Calculated properties

When a neutral strontium vacancy in rhombohedral SrNiCu2 [R3m, No. 160] (32-atom host supercell) is calculated with DFT-r2SCAN, the displacement d_max of the most displaced host atom is 0.374 Å.
We ran DFT-PBEsol on a (010) film of ScAsTe (about 8 Å thick (on the ordered crystal's own axes), with Bi for the outermost As) and found that its density of states within about 0.2 eV of the Fermi energy is 0.734 states/eV per atom.
We ran r²SCAN+D3(BJ)-ATM on monoclinic barium indate (Ba2In2O5) [C2/m, No. 12] and found that its calculated band gap E_g is 2.35 eV. When Ba2In2O5 (Ima2) is measured, the optical gap is 2.94 eV (at an unstated temperature, by diffuse reflectance spectroscopy, on a polycrystal).
When a (110) slab of Nb5Pd4As4 (around 7 angstroms thick, outermost palladium swapped out for platinum) is calculated with optB88-vdW, the vacuum work function is 4.76 eV.
We ran DFT (LDA) on a chlorine-on-sulfur substitution (site 1 of 2) in monoclinic Cu2CdGeS3Te [Cm, No. 8] (sublattice concentration 1/12) and found that its calculated widest DOS gap near the Fermi level E_F is 0.434 eV and its calculated gap between the highest occupied and lowest unoccupied levels is 0.000 eV.
When a (10-11) slab of Au4InGa2 (roughly 11 angstroms thick, using the ordered phase's crystallographic axes, outermost gallium atoms replaced by aluminum) is calculated with DFT-PBEsol, the average nearest-neighbor distance is 2.578 Å, the thickness between the outermost atoms is 8.567 Å and the shortest interatomic distance between a substituted site and the remainder of the film is 2.432 Å.
We ran DFT-r2SCAN on a (001) slab of orthorhombic FeZn2 [Cmcm, No. 63] (8.4 Å slab) and found that its surface energy σ is 1.37 J/m2.
We ran DFT-r2SCAN on Ge substituting for Al (site 3 of 4) in GaAl2N2P [P1] (1 in 8) and found that its substitution energy is 3.47 eV.
We ran vdW-DF-cx on a sulfur-on-bromine substitution in monoclinic WOBr2I2 [C2/m, No. 12] (10% S doping) and found that its density of states within about 0.4 eV of the Fermi energy is 0.384 states/eV per atom.
We ran WC on CaAuIn [Pnma] (remark: doubtful: it includes the strain energy of another functional's geometry) and found that its formation energy is -0.70 eV/atom.
When a (100) slab of orthorhombic Y5SbBi4 [Immm, No. 71] (8.8 Å slab) is calculated with DFT-r2SCAN, the surface energy σ is 1.02 J/m2.
We ran r²SCAN+D3(BJ) on a tantalum-on-tellurium substitution in hexagonal gallium telluride [P6_3/mmc, No. 194] (sublattice concentration 1/16) and found that its substitution energy is 5.05 eV.
When monoclinic La6CuSe5 [C2/m, No. 12] is calculated with HSEsol, the density of states within about 0.4 eV of the Fermi energy is 0.474 states/eV per atom.
When an indium-on-zinc substitution (9-fold site) in orthorhombic LaRh2Zn5 [Immm, No. 71] (sublattice concentration 1/20) is calculated with WC, the density of states within about 0.4 eV of the Fermi energy is 0.475 states/eV per atom.
When a (11-20) slab of trigonal PdAuSnSb [P3m1, No. 156] (4.2 Å slab) is calculated with DFT (LDA) (remark: doubtful: it includes the strain energy of another functional's geometry), the surface energy σ is 0.80 J/m2.
We ran DFT-HSE06 on monoclinic Pd8Si2P [C2/m, No. 12] (remark: doubtful: it includes the strain energy of another functional's geometry) and found that its formation energy is -0.74 eV/atom.